Simulation summary

## K2SnF6 (space group P-3m1)
TPSS results
ΔHf: -2.7 eV per atom

## Nb4Pd3Pt9 (space group Cm)
PET-OMat-S (machine-learned potential) results
ΔHf: -0.6 eV per atom

## FeCoNi₃ (space group #63)
MACE-MPA-0 (machine-learned potential) results
ΔHf: 0.0 eV per atom

## Si5CGe4 (space group Cm)
PBEsol results
ΔHf: 0.2 eV per atom

## PuGa₂ (space group #227)
TM results
remark: doubtful: it includes the strain energy of another functional's geometry
ΔHf: -0.6 eV per atom
experiment: PuGa2 (P6/mmm): formation enthalpy -189.9 kJ/mol (solution calorimetry)

## HfCrSi (space group #62)
vdW-DF2 results
remark: doubtful: it includes the strain energy of another functional's geometry
ΔHf: -0.4 eV per atom

## Al2GeTe (space group I-42d)
r²SCAN results
ΔHf: -0.3 eV per atom

## ZnGa4As4S (space group R3m)
optB86b-vdW results
remark: doubtful: it includes the strain energy of another functional's geometry
ΔHf: -0.4 eV per atom